Co3(SeO3)3·H2O (P-1): calculated and measured properties

Volume
- expt.: 12.70 Å³/atom (diffraction)
- calculated, r²SCAN+U: 12.8 Å³/atom